First-principles data

Calculations on ordered AlSb0.75As0.25 in #215 with PBE0 (remark: doubtful: it includes the strain energy of another functional's geometry) yield an AlAs–AlSb mixing energy (F-43m endmembers as reference) of 28.16 meV atom⁻¹.
With PBEsol, we obtain for BAlN2 in #115 a static dielectric constant κ of 10.3.
Calculations on Pd3Rh intermetallic in #221 with PBEsol yield a near-Fermi-level density of states (DOS, window half-width ≈ 0.4 eV) of 1.679 states/eV per atom, a G_VRH of 78.94 GPa, an aggregate Young's modulus Y (VRH) of 212.3 GPa, a max. Γ phonon freq. (computed cell) of 233.9 1/cm, a ΔH_mix from the Fm-3m end members Pd and Rh of 78.86 meV atom⁻¹ and a νH of 0.344.
With PBEsol, we obtain for hcp scandium a compression modulus of 58 GPa. When it is measured, the bulk modulus is 56.7 GPa (298 K).
Calculations on HfSiC2 in P3m1 (at 6 GPa) with PBEsol (remark: doubtful) yield a c-axis lattice thermal conductivity at 300 K of 20.18 W/(m·K).
With HSE06, we obtain for ordered Ge0.25Si0.75 in #42 a theoretical band gap Eg of 0.69 eV.
With r²SCAN, we obtain for NbVCS in #160 a formation energy per atom of -0.86 eV atom⁻¹.
With PBEsol, we obtain for silver subfluoride (Ag2F) (+2% uniaxial strain parallel to [1-100]) (remark: without LO-TO splitting) an ω_max(Γ) of 254 1/cm.
Calculations on the magnesium copper oxide MgCuO2 in #115 with PBEsol yield an elastic constant C33 of 97.77 GPa, an elastic constant C44 of 33.22 GPa, a largest local magnetic moment (spin contribution) of 0.548 μ_B, a νH of 0.349, a longitudinal sound velocity vl (polycrystalline) of 6.200 km s⁻¹ and a polycrystalline transverse sound velocity of 2.986 km s⁻¹.
Calculations on rhombohedral Sb in R-3m (-2.25% biaxial strain in the (10-10) plane, other dimensions held) with PBEsol yield a directionally averaged resistivity–mean free path product of 50.46 10⁻¹⁶ Ω m², an E(ε) − E(0) of 10.50 meV atom⁻¹ and a mean biaxial stress (tension positive) of -2.678 GPa.
Calculations on 2H-silicon carbide (biaxially strained by +4.5% in the (10-10) plane) with PET-OMAD-S (machine-learned potential) yield a volume of 11.2 Å³/atom. Experiment gives unstrained SiC (P63mc) a volume of 10.34 Å³/atom (diffraction).
With PBEsol, we obtain for anhydrite (calcium sulfate) in #63 (remark: without LO-TO splitting) an ω_max(Γ) of 1103 1/cm. Experiment gives it a highest zone-centre phonon of 1160 cm⁻¹ (Raman).
Calculations on ordered Zn0.75Hg0.25Te in #215 with Stillinger-Weber (force field) yield a volume of 29.6 Å³/atom.
Calculations on AlIn2P2As in #156 with GFN1-xTB (tight binding) yield a volume of 24.5 Å³/atom.
With PET-OMAD-S+D3(BJ) (machine-learned potential), we obtain for ordered Cd0.5Zn0.5S in #115 (biaxially strained by +1.2% in the (001) plane) a lowest zone-centre optic mode frequency (negative when imaginary) of 67.44 1/cm.
With PBEsol, we obtain for HfMoCN in P3m1 a Debye characteristic temperature from elastic data of 589.9 K.
With PBE, we obtain for ordered CdS0.5Te0.5 in #115 (biaxially strained by +0.75% in the (001) plane) a volume of 31.5 Å³/atom.
With PBEsol, we obtain for calcium carbide-I a volume of 15.4 Å³/atom. In experiments on CaC2 (P-1), the volume is 16.32 Å³/atom (diffraction).
With SevenNet-0 (machine-learned potential), we obtain for W3Ti2 in I4/mmm a formation energy per atom of -0.12 eV atom⁻¹.
Calculations on hawleyite (cadmium sulfide) with PBEsol yield a compression modulus of 62 GPa. In experiments on CdS (hexagonal, P63mc), the bulk modulus is 59 GPa (293 K, polycrystal average from single-crystal data).
With GW (G₀W₀@PBE), we obtain for BaGeF6 (barium hexafluorogermanate) in #166 a theoretical min. direct gap of 10.15 eV.
Calculations on the yttrium scandium indium nitride YScInN3 in #156 with PBEsol (remark: doubtful) yield a mh* (harmonic average over directions) of 0.414 mₑ.
Calculations on P-AlTi3C with PBEsol yield a compression modulus of 163 GPa. In experiments on it, the bulk modulus is 140.4 GPa (powder).
With optB88-vdW, we obtain for AlBP2 in R3m a lowest zone-centre optic mode frequency (negative when imaginary) of 137.9 1/cm.